{"compound": "Ag2S2O5", "space_group": "P1", "method": "r2SCAN+rVV10", "formation energy [eV atom⁻¹]": -0.95}
{"compound": "CaCu3Ni2W2O12", "space_group": "Pn-3", "method": "r2SCAN+U", "net magnetic moment μ [μB/atom]": 0.00}
{"compound": "trigonal RbK3(SeS)(CO3)", "space_group": "#156", "method": "r²SCAN", "B0 [GPa]": 21}
{"compound": "orthorhombic Mn2Co5Sn", "space_group": "#65", "method": "r²SCAN", "ρ [g/cc]": 8.66, "E_hull (compound itself excluded from the hull) [meV per atom]": 46, "energy of cohesion [eV atom⁻¹]": 4.25, "density of states at the Fermi energy [per eV per atom]": 0.22}
{"compound": "rhombohedral GaAl3O6", "space_group": "#146", "system": "non-spin-polarized", "method": "r²SCAN", "computed Eg [eV]": 5.77, "observed": "GaAl3O6 (alloy, R-3c): band gap 7.88 eV (film, XPS energy-loss onset)"}
{"compound": "tetragonal ZrGa2Si", "space_group": "#139", "method": "r²SCAN", "formation energy [eV atom⁻¹]": -0.39}
{"compound": "tetragonal V4CrB4", "space_group": "#139", "method": "r²SCAN", "ρ [g/cc]": 5.84, "energy of cohesion [eV atom⁻¹]": 5.95, "density of states at the Fermi energy [per eV per atom]": 0.405}
{"compound": "tetragonal TiMnH", "space_group": "#123", "system": "double counting: fixed, bands: r2scan, kelvin: 600", "method": "r2SCAN+DMFT at 600 K with a fixed double counting, paramagnetic", "energy gap from paramagnetic DMFT [eV]": 0.0, "largest instantaneous local magnetic moment along one axis from DMFT [μ_B]": 2.53}